DFT results

Q: What does HSE06 give for Ca2Hf7O16 in R-3 (temperature: 300)?
A: The HSE06 κph(300 K) along the crystallographic c axis from the Peierls–Boltzmann equation is 4.27 W/m-K.

Q: What does HSE06 give for Ba3CdNb2O9 in P-3c1 (temperature: 300)?
A: The HSE06 κph(300 K) along the crystallographic c axis from the Peierls–Boltzmann equation is 1.43 W/m-K.

Task: estimate the HSE06 result for SrGaTaO5 in C2/c, #15 (temperature: 300).
Answer: HSE06 κph(300 K) along the crystallographic c axis from the Peierls–Boltzmann equation 4.64 W/m-K

Q: What does HSE06 give for Cs2Zn3SnP4 in Cm, #8 (temperature: 300)?
A: The HSE06 κph(300 K) along the crystallographic c axis from the Peierls–Boltzmann equation is 1.65 W/m-K.

Q: What does HSE06 give for BaZnGeSe4 in Ama2, #40 (temperature: 300, grain: 20)?
A: The HSE06 κph(300 K) along the crystallographic c axis from the Peierls–Boltzmann equation is 1.81 W/m-K.

Task: estimate the HSE06 result for CuHg2AlTe4 in I-4, #82 (temperature: 300).
Answer: HSE06 κph(300 K) along the crystallographic c axis from the Peierls–Boltzmann equation 1.57 W/m-K

Q: What does HSE06 give for CdAlSbTe in R3m, #160 (temperature: 300)?
A: The HSE06 κph(300 K) along the crystallographic c axis from the Peierls–Boltzmann equation is 7.70 W/m-K.

Q: What does HSE06 give for spinel ZnCo2S4 (temperature: 300)?
A: The HSE06 κph(300 K) along the crystallographic c axis from the Peierls–Boltzmann equation is 30.76 W/m-K.

Task: estimate the HSE06 result for ordered Hg0.5Cd0.5O in C2/m, #12 (temperature: 300).
Answer: HSE06 κph(300 K) along the crystallographic c axis from the Peierls–Boltzmann equation 12.43 W/m-K

Task: estimate the HSE06 result for AgAl3As2Te2 in P-4m2, #115 (temperature: 300).
Answer: HSE06 κph(300 K) along the crystallographic c axis from the Peierls–Boltzmann equation 1.49 W/m-K

Task: estimate the HSE06 result for K2NiF4-type Ba2ZrO4 (temperature: 300).
Answer: HSE06 κph(300 K) along the crystallographic c axis from the Peierls–Boltzmann equation 2.62 W/m-K

Task: estimate the HSE06 result for Sr2La2MgZr3O12 in P1 (temperature: 300).
Answer: HSE06 κph(300 K) along the crystallographic c axis from the Peierls–Boltzmann equation 3.14 W/m-K

Task: estimate the HSE06+D3 result for Sb2S3 in P21/c (temperature: 300).
Answer: HSE06 κph(300 K) along the crystallographic c axis from the Peierls–Boltzmann equation 3.19 W/m-K
Measurements on Sb2S3 (Pnma) find a thermal conductivity of 1.3 W/(m K) (300 K).

Task: estimate the HSE06 result for Ga2GeO5 in Pnnm, #58 (temperature: 300).
Answer: HSE06 κph(300 K) along the crystallographic c axis from the Peierls–Boltzmann equation 5.30 W/m-K

Task: estimate the HSE06 result for SrPt3O6 in Cmmm, #65 (temperature: 300).
Answer: HSE06 κph(300 K) along the crystallographic c axis from the Peierls–Boltzmann equation 58.59 W/m-K

Q: What does HSE06 give for lithium aluminum ditelluride in I-42d, #122 (temperature: 300)?
A: The HSE06 κph(300 K) along the crystallographic c axis from the Peierls–Boltzmann equation is 8.84 W/m-K.

Task: estimate the HSE06 result for Mg2ZrO4 in C2/m, #12 (temperature: 300).
Answer: HSE06 κph(300 K) along the crystallographic c axis from the Peierls–Boltzmann equation 12.53 W/m-K

Q: What does HSE06 give for MgHgS2 in P-4m2 (temperature: 300)?
A: The HSE06 κph(300 K) along the crystallographic c axis from the Peierls–Boltzmann equation is 2.25 W/m-K.

Q: What does HSE06 give for Cu2GeO3 in Cmc21 (temperature: 300)?
A: The HSE06 κph(300 K) along the crystallographic c axis from the Peierls–Boltzmann equation is 1.83 W/m-K.

Q: What does HSE06+D3 give for Ca2CdAs2 in Cmc21 (temperature: 300)?
A: The HSE06 κph(300 K) along the crystallographic c axis from the Peierls–Boltzmann equation is 1.35 W/m-K.

Q: What does HSE06 give for Sc2TiO5 in Cmcm, #63 (temperature: 300)?
A: The HSE06 κph(300 K) along the crystallographic c axis from the Peierls–Boltzmann equation is 9.64 W/m-K.

Q: What does HSE06 give for Ag3Ga3SiSe8 in P-4, #81 (temperature: 300)?
A: The HSE06 κph(300 K) along the crystallographic c axis from the Peierls–Boltzmann equation is 1.03 W/m-K.

Task: estimate the HSE06 result for SrTi2O5 in Pmmn, #59 (temperature: 300).
Answer: HSE06 κph(300 K) along the crystallographic c axis from the Peierls–Boltzmann equation 4.03 W/m-K

Task: estimate the HSE06 result for strontium gallate in P21/m, #11 (temperature: 300).
Answer: HSE06 κph(300 K) along the crystallographic c axis from the Peierls–Boltzmann equation 6.27 W/m-K

Task: estimate the HSE06 result for ordered Mg0.5Cd0.5Se in P-4m2, #115 (temperature: 300).
Answer: HSE06 κph(300 K) along the crystallographic c axis from the Peierls–Boltzmann equation 7.23 W/m-K

Q: What does HSE06 give for K2SiN2 in Ibam, #72 (temperature: 300)?
A: The HSE06 κph(300 K) along the crystallographic c axis from the Peierls–Boltzmann equation is 19.19 W/m-K.

Task: estimate the HSE06 result for Mg2GaPN4 in Pmn21 (temperature: 300).
Answer: HSE06 κph(300 K) along the crystallographic c axis from the Peierls–Boltzmann equation 51.74 W/m-K

Q: What does HSE06 give for GeSi2O6 in C2 (temperature: 300)?
A: The HSE06 κph(300 K) along the crystallographic c axis from the Peierls–Boltzmann equation is 7.06 W/m-K.

Task: estimate the HSE06 result for HgCdS2 in P3m1 (temperature: 300).
Answer: HSE06 κph(300 K) along the crystallographic c axis from the Peierls–Boltzmann equation 2.57 W/m-K

Task: estimate the HSE06 result for HgGaSbTe in R3m, #160 (temperature: 300).
Answer: HSE06 κph(300 K) along the crystallographic c axis from the Peierls–Boltzmann equation 1.95 W/m-K

Task: estimate the HSE06 result for BaCu2SnS4 in P3121 (temperature: 300).
Answer: HSE06 κph(300 K) along the crystallographic c axis from the Peierls–Boltzmann equation 1.47 W/m-K

Q: What does HSE06 give for Mg2ZnS3 in Cmc21, #36 (temperature: 300)?
A: The HSE06 κph(300 K) along the crystallographic c axis from the Peierls–Boltzmann equation is 15.88 W/m-K.